compound; symmetry; case; method; remark; result; measured
Ga3 Ni2; P-3m1; under biaxial strain of -1% in the (0001) plane; GGA-PBEsol; -; "resistivity from phonons at 300 K (in the basal plane) 5.934 μΩ cm; resistivity from phonons at 300 K (along c) 8.613 μΩ cm; electron-phonon coupling constant λ 0.170; electrons' mean free path at 300 K 20.43 nm"; -
F1 Na2; P-3m1; -; r²SCAN; -; "resistivity from phonons at 300 K (in the basal plane) 3.330 μΩ cm; electrons' mean free path at 300 K 57.83 nm"; -
kotulskite (PdTe); P63/mmc; -3.6% uniaxial strain along [0001], other dimensions held; GGA-PBEsol; -; "resistivity from phonons at 300 K (in the basal plane) 21.54 μΩ cm; resistivity from phonons at 300 K (along c) 14.89 μΩ cm; electron-phonon coupling constant λ 0.632; electrons' mean free path at 300 K 5.888 nm"; "unstrained PdTe (NiAs-type hexagonal, P63/mmc): resistivity = 61.7 μΩ cm (single crystal, 300 K, four-probe resistivity); unstrained PdTe (P63/mmc): electron–phonon coupling constant = 0.7 (polycrystal, by McMillan's formula, McMillan formula from Tc and a Debye temperature of 200 K)"
B2 TiRu; Pm-3m; +0.5% biaxial strain in the (001) plane; GGA-PBEsol; -; "resistivity from phonons at 300 K (in the basal plane) 5.285 μΩ cm; resistivity from phonons at 300 K (along c) 5.270 μΩ cm; electron-phonon coupling constant λ 0.140; electrons' mean free path at 300 K 33.68 nm"; -
B2 LuAu; Pm-3m; +3% biaxial strain in the (001) plane; r²SCAN; -; "resistivity from phonons at 300 K (in the basal plane) 20.30 μΩ cm; resistivity from phonons at 300 K (along c) 20.98 μΩ cm; electron-phonon coupling constant λ 0.543; electrons' mean free path at 300 K 5.698 nm"; -
RhAgCu2; P4/mmm; -; GGA-PBEsol; doubtful: the k-mesh, or the interpolation on it, may be too coarse; "resistivity from phonons at 300 K (in the basal plane) 8.541 μΩ cm; resistivity from phonons at 300 K (along c) 11.13 μΩ cm; electron-phonon coupling constant λ 0.325; electrons' mean free path at 300 K 9.532 nm"; -
hexagonal rhenium diboride; P6_3/mmc; 12 GPa; r²SCAN; -; "resistivity from phonons at 300 K (in the basal plane) 11.08 μΩ cm; resistivity from phonons at 300 K (along c) 2.579 μΩ cm; electron-phonon coupling constant λ 0.221; electrons' mean free path at 300 K 19.72 nm"; -
Hf2CN; P4/mmm; -; GGA-PBEsol; -; "resistivity from phonons at 300 K (in the basal plane) 12.01 μΩ cm; resistivity from phonons at 300 K (along c) 10.47 μΩ cm; electron-phonon coupling constant λ 0.426; electrons' mean free path at 300 K 10.37 nm"; -